* monoclinic GeSi3O8 in C2/m, +2.25% biaxial strain in the (010) plane, other dimensions held: rigid-ion Morse (force field) total energy per atom referenced to zero strain 14.54 meV/atom, average in-plane stress (tensile positive) 11.04 GPa
* cubic Al3InP4 in P-43m, +1% uniaxial strain along [001], other dimensions held: GGA-PBEsol ⟨d_NN⟩ 2.404 Å, shortest bond length from Al to its first coordination sphere 2.388 Å, distance from Al to its farthest first-shell neighbor 2.388 Å
* rhombohedral Zn7S4Se3 in R3m, -0.75% biaxial strain in the (0001) plane: PBE+D3(BJ) computed band gap 1.50 eV
* galena (PbS): AM05 electron effective mass m* 0.15 mₑ; vs experimental value: electron mass 0.16 m_e (halite)
* B2 NiAl: r²SCAN lattice parameter a 2.863 Å, crystallographic density D_x 6.064 g/cc, ⟨d_NN⟩ 2.479 Å, shortest bond length from Al to its first coordination sphere 2.479 Å, distance from Al to its farthest first-shell neighbor 2.479 Å; vs experimental value: a = 2.88 Å (CsCl type, 298 K), density 5.86 g/cm³
* Sn3Se5S, two-dimensional structure, +1% biaxial strain in its plane: GGA-PBE (remark: doubtful) electron affinity 5.33 eV
* In2GaP3 in P3m1, +0.5% biaxial strain in the (0001) plane: HSE06@PBE computed band gap 1.28 eV
* monoclinic LaTaO4 in C2/m: GGA-PBEsol E_form -3.22 eV atom⁻¹
* cubic CdPbO3 in Pm-3m: GGA-PBE (remark: doubtful) density of states within about 0.2 eV of the Fermi energy 0.116 states/eV per atom
* orthorhombic Nb3Ni2Al7 in Fmmm: PET-OMat-S (machine-learned potential) wavenumber of the lowest-lying optical phonon at the Brillouin zone centre (negative if imaginary) -102.0 cm-1
* hexagonal ZrWN2 in P-6, -1% biaxial strain in the (0001) plane: r²SCAN average volume per atom 11.6 Å³ per atom
* monoclinic HfZr2O6 in C2: GGA-PBEsol (remark: without LO-TO splitting) highest Γ-point phonon frequency 939 cm-1
* MoW3 in Fm-3m, +2% biaxial strain in the (001) plane: EAM (force field) average volume per atom 16.3 Å³ per atom
* cubic CoNiCuGa in F-43m: GGA-PBEsol E_form -0.07 eV atom⁻¹
* orthorhombic tridymite (SiO2) in C2221: HSE06@PBE computed direct band gap 7.354 eV; vs experimental value: SiO2 (P42/mnm): optical gap 8.75 eV (single crystal, 290 K, optical absorption threshold)
* rhombohedral ScGa2AlO6 in R3, +1.2% shear strain between [11-20] and [1-100]: GGA-PBE total energy per atom referenced to zero strain 0.433 meV/atom, shear stress 1.134 GPa